First-principles data

cuprite (Cu2O) ([001], [110] shear strain component = +1.5%) was studied in r2SCAN+D4, where its harmonic mean of the directional hole effective masses equals 0.492 m0. When unstrained Cu2O (Pn-3m) is measured, the hole mass is 0.7 m_e.
Within PBEsol, MgSiAs2 (space group Pna21) is found to have a ΔE_f of -0.28 eV per atom.
Within r²SCAN, CsCl-type RbI (space group Pm-3m) (remark: without LO-TO splitting) is found to have a highest phonon wavenumber at q = 0 (without LO–TO splitting) of 64 cm^-1. When RbI (Fm-3m) is measured, the highest zone-centre phonon is 76 cm⁻¹ (film, far-infrared transmission).
GeSiN2 (space group P3m1) was studied in r²SCAN, where its calculated band gap equals 1.71 eV.
ordered ScGa0.5Al0.5O3 (space group Cm, No. 8) (-3% strain applied along the [010] axis) was studied in r²SCAN, where its distance from scandium to the furthest atom in its first coordination sphere equals 2.226 Å and its mean transverse strain ε_trans equals 0.627 %.
Within PBEsol, MnVP2 (space group Pmn2_1, No. 31) (-3% strain applied along the [100] axis) is found to have a density of states within about 0.2 eV of the Fermi energy of 0.805 states/eV per atom, an E(ε) − E(0) of 7.252 meV/atom and a uniaxial stress (tension positive) of -6.266 GPa.
Pt2Ge (space group P63/mmc) was studied in PBE, where its crystallographic density D_x equals 16.07 g/cm³, its mean distance to the closest neighbouring atom equals 2.590 Å, its a equals 4.226 Å, its unit-cell edge length c equals 6.183 Å and its average Pt-site bond length (first coordination sphere) equals 2.867 Å.
otavite (CdCO3) was studied in RPBE, where its harmonic mean of the directional hole effective masses equals 2.012 m0.
Within rev-vdW-DF2, Ge2SSe (space group Pmn21) is found to have a ΔE_f of -0.31 eV per atom.
LaH2F (space group P6/mmm) was studied in PET-OMAD-S (machine-learned potential), where its V/N equals 17.1 Å³/atom.
Co2NiRh2CuAl6 (space group Pmm2, No. 25) was studied in MACE-MPA-0 (machine-learned potential) (remark: without LO-TO splitting), where its highest phonon wavenumber at q = 0 (without LO–TO splitting) equals 344 cm^-1.
Within HSE06@PBE, ordered AlTe0.25Se0.5S0.25 (space group P3m1, No. 156) is found to have a calculated direct band gap of 2.054 eV.
Within AM05, ZrN (space group P6_3/mmc, No. 194) (+1% strain applied along the [0001] axis) is found to have a V/N of 11.8 Å³/atom. As measured, unstrained ZrN (Fm-3m) has a volume of 11.99 Å³/atom (diffraction).
Within PBEsol, MgZnO2 (space group P3m1) (-0.75% biaxial strain in the (0001) plane) is found to have a total (electronic + ionic) dielectric constant of 7.5.
RhCu3 (space group Cmmm, No. 65) (biaxially strained by +1.5% in the (001) plane, cell otherwise fixed) was studied in PBEsol, where its lowest optical phonon frequency at Γ (imaginary shown as negative) equals 87.44 cm^-1.
HfTiS4 (space group P-4m2) was studied in MACE-MPA-0 (machine-learned potential), where its single-crystal elastic constant C11 equals 119.1 GPa, its single-crystal elastic constant C12 equals 118.5 GPa, its single-crystal elastic constant C13 equals 56.91 GPa, its single-crystal elastic constant C33 equals 112.2 GPa and its single-crystal elastic constant C44 equals -192.3 GPa.
ScYAl2O6 (space group P-3m1) was studied in PBEsol, where its ΔE_f equals -3.35 eV per atom.
Within r2SCAN+rVV10, HfSnS4 (space group P-4m2, No. 115) (remark: doubtful) is found to have a density of states within about 0.2 eV of the Fermi energy of 0.063 states/eV per atom.
CsBa2PI2 (space group P-6m2, No. 187) ([0001], [11-20] shear strain component = +1.12%) was studied in MACE-MPA-0 (machine-learned potential), where its E(ε) − E(0) equals 0.115 meV/atom and its shear stress equals 0.085 GPa.
Within PBE, LaTiAl2O6 (space group R32) (on the lattice of LaYAl2O6) is found to have a mean distance to the closest neighbouring atom of 1.993 Å and an average distance from the Ti site to its 3 nearest neighbors of 2.068 Å.
Mo6C5 (space group C2/m) (-0.8% biaxial strain in the (001) plane) was studied in PET-MAD-S 1.6 (machine-learned potential), where its E(ε) − E(0) equals 1.737 meV/atom and its mean in-plane stress (negative in compression) equals -3.061 GPa.
Hf2MoN3 (space group P-3m1, No. 164) was studied in SevenNet-0 (machine-learned potential), where its ΔE_f equals -1.24 eV per atom.
ordered W0.375Mo0.625N (space group Cm, No. 8) (+0.5% strain applied along the [001] axis) was studied in PBE, where its a equals 9.929 Å, its lattice parameter b equals 5.737 Å, its unit-cell edge length c equals 5.736 Å, its crystallographic density D_x equals 11.62 g/cm³, its mean distance to the closest neighbouring atom equals 2.167 Å and its min. Mo–1NN distance equals 2.151 Å.
Within PET-OMat-S (machine-learned potential), Ta2WCN2 (space group P-6m2, No. 187) is found to have a V/N of 10.9 Å³/atom.
Within AM05, alpha-CsPbI3 is found to have a bulk elastic modulus of 16 GPa. When CsPbI3 (Pnma) is measured, the bulk modulus is 14 GPa (powder, synchrotron XRD in a diamond anvil cell).
Within PET-OMat-S (machine-learned potential), MgAgN (space group F-43m, No. 216) is found to have a V/N of 14.0 Å³/atom.
Ga2AsBi (space group P-4m2, No. 115) (at 2 GPa) was studied in SCAN (remark: doubtful: the cells may differ in a second way, such as a distortion that only some of them made, so their differences needn't come from the stated change), where its V/N equals 21.7 Å³/atom.
Within MACE-MPA-0 (machine-learned potential), Sr2ZrOsO6 (space group P4/mmm, No. 123) is found to have a lowest optical phonon frequency at Γ (imaginary shown as negative) of -55.01 cm^-1.
Within MACE-MPA-0 (machine-learned potential), Hf2ZrNbO8 (space group P-4m2, No. 115) is found to have a lowest optical phonon frequency at Γ (imaginary shown as negative) of -36.23 cm^-1.
Within MACE-MPA-0 (machine-learned potential), LaAs (space group P6_3/mmc, No. 194) (at 1 GPa) is found to have a H − H_B1 of 103.6 meV/atom.
Within PBEsol, Ni3S2 (space group R32) is found to have an a of 5.638 Å, a unit-cell edge length c of 7.006 Å, a crystallographic density D_x of 6.204 g/cm³ and a mean distance to the closest neighbouring atom of 2.218 Å. As measured, it has a = 5.746, c = 7.134 Å (heazelwoodite, rhombohedral) and a density of 5.87 g/cm³.
AuCuCd2Si2 (space group F222, No. 22) was studied in vdW-DF, where its ΔE_f equals 0.25 eV per atom.